Calculated properties

With HSE06@PBE, we obtain for monoclinic ordered GeS$_{0.25}$Se$_{0.5}$Te$_{0.25}$ (Pm) (+1% isotropic strain within the (001) plane) a calculated smallest valence-to-conduction band gap at the same k-point of 1.248 eV. Calculations on trigonal S$_{4}$SnZr (P$\bar{3}$m1) with r²SCAN yield a calculated smallest valence-to-conduction band gap at the same k-point of 1.832 eV. Calculations on rhombohedral InN$_{2}$Y (R$\bar{3}$m) with GW (G0W0@PBE) yield a calculated smallest valence-to-conduction band gap at the same k-point of 2.307 eV. With HSE06@PBE, we obtain for rhombohedral Ba$_{2}$BiO$_{6}$Ta (ε$_{biax}$ = -3% in the (0001) plane, all other strains zero) a calculated smallest valence-to-conduction band gap at the same k-point of 3.681 eV. Experiment gives Ba2BiO6Ta (R-3) a band gap of 3.2 eV (film, 40 nm, optical absorption). Calculations on α-H$_{2}$NNa (Fddd) (uniaxial [001] strain of +4.5%) with PBEsol+D3(BJ) (remark: doubtful: it relaxed to a cell whose proportions differ from the given one's by over 8%) yield a calculated smallest valence-to-conduction band gap at the same k-point of 2.027 eV. With PBE0@PBE, we obtain for monoclinic BaGa$_{2}$O$_{4}$ (barium gallate) (Cc) a calculated smallest valence-to-conduction band gap at the same k-point of 5.500 eV. Calculations on rhombohedral ordered Cs$_{2}$Hf$_{0.5}$Ti$_{0.5}$Cl$_{6}$ (R$\bar{3}$m) with GGA-PBE yield a calculated smallest valence-to-conduction band gap at the same k-point of 2.427 eV. With HSE06@PBE, we obtain for γ-Ca2SiO4 (Pnma) a calculated smallest valence-to-conduction band gap at the same k-point of 6.096 eV. Calculations on B2PN (P-4m2) (-2.4% biaxial strain in the (001) plane, other dimensions held) with GW (G0W0@PBE) yield a calculated smallest valence-to-conduction band gap at the same k-point of 1.156 eV. Calculations on trigonal As$_{3}$BGa$_{2}$ (P3m1) with HSE yield a calculated smallest valence-to-conduction band gap at the same k-point of 0.581 eV. Calculations on tetragonal CuKN$_{2}$Ti (P$\bar{4}$m2) with GGA-PBEsol yield a calculated smallest valence-to-conduction band gap at the same k-point of 1.314 eV. With GGA-PBE, we obtain for In3GaAl2Sb6 (P-4m2) (+2% biaxial strain in the (001) plane) (remark: doubtful: the gap is so narrow that the bands may be crossed or inverted) a calculated smallest valence-to-conduction band gap at the same k-point of 0.124 eV. Calculations on hexagonal LiInO$_{2}$ (lithium indate) (P$\bar{6}$m2) (4 GPa, relaxed from P$\bar{6}$m2) with PBE0@PBE yield a calculated smallest valence-to-conduction band gap at the same k-point of 3.240 eV. Calculations on rhombohedral MgGeN$_{2}$ (magnesium germanium nitride) (R$\bar{3}$m) (+1% isotropic strain within the (0001) plane) with HSE06@PBE yield a calculated smallest valence-to-conduction band gap at the same k-point of 3.968 eV. Experimentally, MgGeN2 (Pna21) has a band gap of 4.28 eV (film, optical transmittance). With HSE06@PBE, we obtain for orthorhombic AlGa$_{2}$P$_{3}$ (Imm2) (under +4.5% shear between [001] and [100]) a calculated smallest valence-to-conduction band gap at the same k-point of 2.588 eV. Calculations on trigonal ordered CuAl$_{0.5}$Ga$_{0.5}$O$_{2}$ (P$\bar{3}$m1) with PW91 yield a calculated smallest valence-to-conduction band gap at the same k-point of 1.960 eV. Calculations on Ge2HfSnO6 (P4/mmm) with GGA-PBE yield a calculated smallest valence-to-conduction band gap at the same k-point of 1.624 eV. Calculations on trigonal Al$_{2}$Ga$_{3}$InSb$_{6}$ (P31m) (-1.2% isotropic strain within the (0001) plane) with GGA-PBEsol (remark: doubtful: the gap is so narrow that the bands may be crossed or inverted) yield a calculated smallest valence-to-conduction band gap at the same k-point of 0.023 eV. With GGA-PBEsol, we obtain for a sheet of GeSnSe4 (on the lattice of ZrSnSe4) a calculated smallest valence-to-conduction band gap at the same k-point of 0.505 eV. Calculations on beta-YPS (C2/m) (+3% isotropic strain within the (001) plane) with GGA-PBE yield a calculated smallest valence-to-conduction band gap at the same k-point of 4.635 eV. Calculations on trigonal ordered Ga$_{0.75}$Al$_{0.25}$As (P3m1) (+1% isotropic strain within the (0001) plane) with optB88-vdW yield a calculated smallest valence-to-conduction band gap at the same k-point of 0.421 eV. Experiment gives Ga0.75Al0.25As (alloy, F-43m) a band gap of 1.81 eV (film, 300 K, direct, reflectivity). With GGA-PBEsol, we obtain for orthorhombic Be$_{3}$CdO$_{4}$ (Amm2) a calculated smallest valence-to-conduction band gap at the same k-point of 2.188 eV. Calculations on orthorhombic CO$_{4}$Si (Cmmm) (at 15 gigapascals) with HSE06@PBE yield a calculated smallest valence-to-conduction band gap at the same k-point of 4.118 eV. Calculations on rhombohedral MgOS (R3) with HSE06@PBE yield a calculated smallest valence-to-conduction band gap at the same k-point of 3.360 eV. Calculations on rhombohedral AlInO$_{4}$Zn (R3m) with r²SCAN yield a calculated smallest valence-to-conduction band gap at the same k-point of 2.416 eV. With HSE06@PBE, we obtain for orthorhombic Al$_{2}$As$_{3}$In (C222) a calculated smallest valence-to-conduction band gap at the same k-point of 1.822 eV. With HSE, we obtain for monoclinic CGe$_{3}$Si$_{3}$Sn (Cm) a calculated smallest valence-to-conduction band gap at the same k-point of 0.695 eV. With WC, we obtain for shandite (Ni$_{3}$Pb$_{2}$S$_{2}$) (ε$_{biax}$ = +3% in the (0001) plane, all other strains zero) (remark: doubtful: the gap is so narrow that the bands may be crossed or inverted) a calculated smallest valence-to-conduction band gap at the same k-point of 0.110 eV. With vdW-DF, we obtain for rhombohedral Al$_{2}$Ga$_{5}$O$_{12}$Y (R3) a calculated smallest valence-to-conduction band gap at the same k-point of 3.420 eV. Calculations on rhombohedral SbScSe$_{2}$Te (R3m) with PBE+D3(BJ) yield a calculated smallest valence-to-conduction band gap at the same k-point of 0.626 eV. With r²SCAN, we obtain for Sr2ZrSnO6 (P4/mmm) a calculated smallest valence-to-conduction band gap at the same k-point of 3.750 eV. With GW (G0W0@PBE), we obtain for tetragonal BiO$_{2}$ScTe (I4mm) (-1% isotropic strain within the (110) plane) a calculated smallest valence-to-conduction band gap at the same k-point of 2.410 eV.